Computed values

[r2SCAN meta-GGA] yttrium scandium aluminum nitride (YSc4AlN6) (Pmm2), neutral V_Y, calculated in a cell of 48 atoms (remark: doubtful: the moment doesn't fit the electron count, so bands are partly filled on this k-mesh): net magnetic moment of the simulation cell (spin only) = 1.492 μ_B, maximum spin magnetic moment on a single atom = 0.363 μ_B
[HSE06 hybrid DFT] Co8In intermetallic (I4/mmm), (001)-oriented surface, film 7.1 angstroms in thickness (remark: doubtful: the cells may be in different spin or electronic states, so their differences needn't come from the stated change): magnetic moment per atom = 1.62 μB/atom
[TM] yttrium gold silicide (YAuSi) (P-62m), (10-10)-oriented surface, film 6.0 angstroms in thickness: average DOS within approximately ±0.2 eV of the Fermi level = 0.562 states/eV per atom
[r2SCAN meta-GGA] HfNb2VN4 (P3m1): a = 2.964 Å, lattice parameter c = 10.91 Å
[AM05] Zr3C2O(010) surface (C2/m), film 14.7 angstroms in thickness: workfunction = 2.31 eV
[HSE06 hybrid DFT] Al3Co3NbTa2Li3 (Imm2): elastic Debye temperature θD = 533.2 K
[r2SCAN meta-GGA] Ag2K2GeSe4 (Fddd): a = 6.657 Å, cell parameter along the b axis = 13.87 Å, lattice parameter c = 21.88 Å, D_calc = 4.486 g/cm^3, mean NN distance = 2.627 Å, separation of the closest pair of atoms = 2.379 Å; vs measured: a = 6.613, b = 13.776, c = 21.822 Å (on the paper's own axes); Ag2K2GeSe4 (orthorhombic): density = 4.56 g/cm³ (X-ray density)
[WC] Ti3InN (C2/m), (100) surface, 8.9 Å film (remark: doubtful: it includes the strain energy of another functional's geometry): E_surf = 1.82 J/m2
[GGA-PBEsol] cubic SnWO4: formation energy from the elements = -1.89 eV per atom; vs measured: SnWO4 (phase not stated): formation enthalpy = -1163 kJ/mol (298 K)
[GGA-PBEsol] barium zinc sulfide (BaZnS2) (P42/m): isotropic shear modulus μ (Hill approximation) = 15.51 GPa, aggregate Young's modulus Y (VRH) = 39.84 GPa, elastic stiffness coefficient c11 = 48.04 GPa, elastic stiffness coefficient c12 = 13.39 GPa, elastic stiffness coefficient c13 = 23.71 GPa, elastic stiffness coefficient c33 = 69.09 GPa
[HSE06 hybrid DFT] Hf3MnN (Cmcm), (110) surface, 12.4 Å film (remark: doubtful: this k-mesh is coarse for a metal): workfunction = 3.20 eV
[HISS+SOC] Cd2HgO3 (R-3m), (11-20) surface, 6.8 Å film: electron affinity = 3.68 eV
[GGA-PBEsol] Y3Te2S2 (C2/m): lowest Γ-point phonon frequency excluding acoustic modes (imaginary reported as negative) = 64.84 cm⁻¹
[r2SCAN meta-GGA] Ti6Al7 (R-3m), Ga substituting for Al (6-fold site), 1 in 28: energy of substitution = -0.04 eV
[HSE06 hybrid DFT] lithium rhodium sulfide (LiRhS2) (P-3m1): isotropic shear modulus μ (Hill approximation) = 42.37 GPa, aggregate Young's modulus Y (VRH) = 107.6 GPa, elastic stiffness coefficient c11 = 186.8 GPa, elastic stiffness coefficient c12 = 60.23 GPa, elastic stiffness coefficient c13 = 40.28 GPa, elastic stiffness coefficient c33 = 92.54 GPa
[HSE06 hybrid DFT] CaPd2NiGa4 intermetallic (R-3m), Pt_Pd, substitution level 1/8: energy of substitution = -0.23 eV